Computed values

Compound; Symmetry; System; Theory; Remark; Result; experiment
IrCr2; Cmcm, #63; +3% biaxial strain in the (001) plane; DFT-PBEsol; -; "energy relative to the unstrained cell 26.09 meV/atom; mean in-plane stress, positive in tension 10.96 GPa"; -
Mn2CuSrF8; Cmmm, #65; -; DFT (r2SCAN); doubtful; volume 14.1 Å³/atom; -
In4NiPd2; R-3m, #166; -; HSEsol; -; calculated band gap 0.00 eV; -
Ag3Sn; P63/mmc; +1.6% biaxial strain in the (10-10) plane; DFT-PBEsol; -; volume 18.4 Å³/atom; unstrained Ag3Sn (Pmmn): volume = 18.49 Å³/atom (diffraction)